[r²SCAN+rVV10] Sb4TeS2 (R-3m): volume = 28 Å³/atom
[DFT (r2SCAN)] FeB-type TiSi (Pnma): resistivity at 300 K of a square wire 8 nm wide in r2SCAN = 55.3 μΩ cm
[r²SCAN+DMFT at 600 K, paramagnetic] AlVO3 (R-3), double counting: following, kelvin: 600: paramagnet's largest lasting local moment along one axis by DMFT = 1.93 μB
[r²SCANh] Na3AgSn2O6 (C2/m): volume = 12 Å³/atom
[DFT (LDA)] Nb3Te4 (P63/m): volume = 25 Å³/atom; vs expt.: volume 25.69 Å³/atom (diffraction)
[DFT (r2SCAN)] YGaN2 (Pmma): energy of formation = -1.0 eV/atom
[r²SCAN+rVV10] Mn2Pd6Cu (P42/mnm): largest atomic moment = 4.11 μB, magnetisation = 0.00 T, size of the spin polarisation at Fermi level = 0.00 %, lead of parallel spins over the best other order = -69 meV per magnetic atom
[r²SCAN+rVV10, from the optical spectrum] LaBiSb (P4/nmm): plasma energy of the free electrons = 4.38 eV
[r²SCAN+rVV10] SnS2 (Fdd2): bulk modulus = 16 GPa; vs expt.: SnS2 (P-3m1): bulk modulus 27.9 GPa
[DFT (r2SCAN)] EuGd2Te4 (P2/m) (remark: the magnetic order is undecided): net moment = 3.0 μB/atom
[DFT-PBEsol] Sc2CoCuSn2 (Pmc21), (011) surface, no spin: surface energy = 1.2 J/m2
[r²SCAN+U] Y3MoO6 (R-3): free path beyond which half of the heat is carried at 300 K by the Boltzmann equation in r2SCAN+U = 109.7 nm, share of the heat-carrying phonons' scattering that is by four-phonon collisions at 300 K by the Boltzmann equation in r2SCAN+U = 2.1 %, rise in the lattice thermal conductivity in r2SCAN+U at 300 K with one isotope of each element = 0.67 %